Calculated properties

W<sub>2</sub>TiVO<sub>8</sub> (Cmmm, #65) by PBEsol (remark: not the ground state; doubtful) => atomic volume 10.6 Å³ per atom
Cs3AgGe4 (Pmmn) by LDA => atomic volume 33.1 Å³ per atom
TiSi<sub>3</sub>NbC<sub>5</sub> (P3m1, #156), +1% uniaxial strain along [0001] by CHGNet 0.3.0 (machine-learned potential) => atomic volume 11.7 Å³ per atom
ScAuTe2 (R-3m) by r2SCAN => atomic volume 26.4 Å³ per atom
zinc ferrite (ZnFe<sub>2</sub>O<sub>4</sub>) (Imma, #74) by PBEsol => atomic volume 10.3 Å³ per atom; vs experiment: ZnFe2O4 (Fd-3m): volume = 10.74 Å³/atom (diffraction)
ZnP2 (R3m), +0.5% biaxial strain in the (11-20) plane by r2SCAN => atomic volume 16.0 Å³ per atom; vs experiment: unstrained ZnP2 (P41212): volume = 19.99 Å³/atom (diffraction)
PdAuAg<sub>2</sub> (P-3m1, #164) by MACE-MPA-0 (machine-learned potential) => atomic volume 20.9 Å³ per atom
Pb<sub>4</sub>Cd<sub>2</sub>O<sub>4</sub>BrCl<sub>3</sub> (P1, #1), -1.5% biaxial strain in the (010) plane by rVV10 => atomic volume 22.2 Å³ per atom
Mo<sub>7</sub>Ni (P2/m, #10) by PBEsol => atomic volume 14.8 Å³ per atom
C<sub>5</sub>H<sub>4</sub>N<sub>2</sub>Se<sub>2</sub> (P2<sub>1</sub>/m, #11) by rVV10 => atomic volume 12.0 Å³ per atom
In<sub>4</sub>P<sub>3</sub>Bi (I-42m, #121) by PBEsol => atomic volume 28.0 Å³ per atom
Ta<sub>4</sub>RhCu<sub>3</sub>Al<sub>4</sub> (Amm2, #38), at 10 GPa by r2SCAN => atomic volume 13.9 Å³ per atom